Calculated properties

fluorite-type LuH2 (space group Fm-3m), +0.5% biaxial strain in the (111) plane
functional: CHGNet 0.3.0 (machine-learned potential)
remark: without LO-TO splitting
highest-frequency Γ mode without LO–TO splitting: 742 1/cm
measured: unstrained LuH2 (Fm-3m): highest zone-centre phonon = 1200 cm⁻¹ (powder, Raman spectroscopy)

half-Heusler IrMnSb, ε_biax = +2.25% in the (111) plane, all other strains zero
functional: WC
net magnetization: 1.0 μB per atom
measured: unstrained IrMnSb (C1_b half-Heusler, F-43m): saturation moment per atom = 1.27 μB

CoNi3 intermetallic (space group R-3m, No. 166), biaxially strained by -1.5% in the (0001) plane
functional: r2SCAN meta-GGA
average DOS within approximately ±0.2 eV of the Fermi level: 0.998 states/eV per atom
⟨vF⟩: 3.629 10⁵ m/s
spin polarization near the Fermi level: -72.86 %
largest on-site spin moment: 1.877 Bohr magnetons
measured: unstrained CoNi3 (Fm-3m): ordered moment = 1.9 μB (for Co, neutron diffraction)

gallium aluminum oxide (GaAl3O6) (space group R3, No. 146), cell parameters taken from ScAl3O6
functional: DFT (PBEsol)
electron effective mass: 0.35 m0

Mg2SnSiO6 (space group R3, No. 146), ε_biax = +3% in the (0001) plane, all other strains zero
functional: r2SCAN meta-GGA
electron effective mass: 0.37 m0

CaCuHfO4 (space group I4mm)
functional: DFT (PBEsol)
remark: doubtful
average DOS within approximately ±0.2 eV of the Fermi level: 0.095 states/eV per atom

NaAgH2O2 (space group P21212), +1% uniaxial strain along [100]
functional: DFT (PBE)
remark: doubtful
hole eff. mass (directional harmonic avg.): 1.637 m0

TiSeTe (space group P-6m2)
functional: optB88-vdW
volume per atom: 25 Å3/atom

SbGaAlN3 (space group Cc, No. 9)
functional: SevenNet-0+D3(BJ) (machine-learned potential)
remark: without LO-TO splitting
highest-frequency Γ mode without LO–TO splitting: 735 1/cm

zirconium molybdenum nitride (ZrMoN2) (space group R-3m, No. 166), +4.5% axial strain in the [1-100] direction
functional: LDA (VWN)
average DOS within approximately ±0.2 eV of the Fermi level: 0.625 states/eV per atom
⟨vF⟩: 3.762 10⁵ m/s

In5Te3S2 (space group I4/mmm, No. 139), -1.5% axial strain in the [100] direction
functional: PBE+D4
calculated bandgap energy: 0.0 eV

zirconium titanium nitride (ZrTi2N3) (space group C2/m, No. 12), ordered, space group C2/m
functional: DFT (PBEsol)
formation energy: -1.9 eV/atom

barium bismuth niobium oxide (Ba2BiNbO6) (space group P4/mmm, No. 123)
functional: optB86b-vdW
calculated bandgap energy: 0.0 eV
measured: Ba2BiNbO6 (double perovskite, R-3): band gap = 2.8 eV (film, 300 K, UV-vis-NIR absorption)

CuIn2 intermetallic (space group Amm2, No. 38), under an applied pressure of 1.5 GPa
functional: SCAN
remark: doubtful
average DOS within approximately ±0.2 eV of the Fermi level: 0.338 states/eV per atom

magnesium zinc oxide (Mg3ZnO4) (space group Pm-3m, No. 221), strained +2.4% in shear between [001] and [110]
functional: rigid-ion Morse (force field)
lowest optical-branch frequency at the BZ center (negative for an imaginary mode): 186.3 1/cm

tetragonal BaTiO3 (space group P4mm, No. 99)
functional: HSEsol
calculated bandgap energy: 3.2 eV
measured: band gap = 3.3 eV (perovskite, approximate)

CrFe4 intermetallic (space group C2/m, No. 12), +2.4% axial strain in the [001] direction
functional: MEAM (force field)
volume per atom: 12 Å3/atom

Nb4TiC2N3 (space group P-6m2)
functional: DFT (PBE)
volume per atom: 11 Å3/atom

magnesium zinc oxide (Mg2ZnO3) (space group P-3m1, No. 164)
functional: revPBE+D3(BJ)
electron effective mass: 0.31 m0

Sn2SbPCl2, sheet
functional: r2SCAN meta-GGA
remark: doubtful
electron affinity χ: 4.3 eV

scandium manganese aluminum oxide (ScMn4AlO7) (space group P63/mmc, No. 194)
functional: PBE+U
formation energy: -2.6 eV/atom

Ge3S2Se (space group P-3m1, No. 164)
functional: DFT (PBE)
elastic stiffness coefficient c44: 59.42 GPa
Poisson's ratio (Hill): 0.197
longitudinal wave velocity of the polycrystalline aggregate: 5.079 km s⁻¹
polycrystalline transverse sound velocity: 3.122 km s⁻¹
θD from the mean sound velocity: 368.7 K

Cu2WS4, sheet
functional: r2SCAN meta-GGA
electron effective mass: 1.32 m0

strontium lead silicide (SrPb2Si2) (space group P-3m1, No. 164)
functional: SCAN
average DOS within approximately ±0.2 eV of the Fermi level: 0.213 states/eV per atom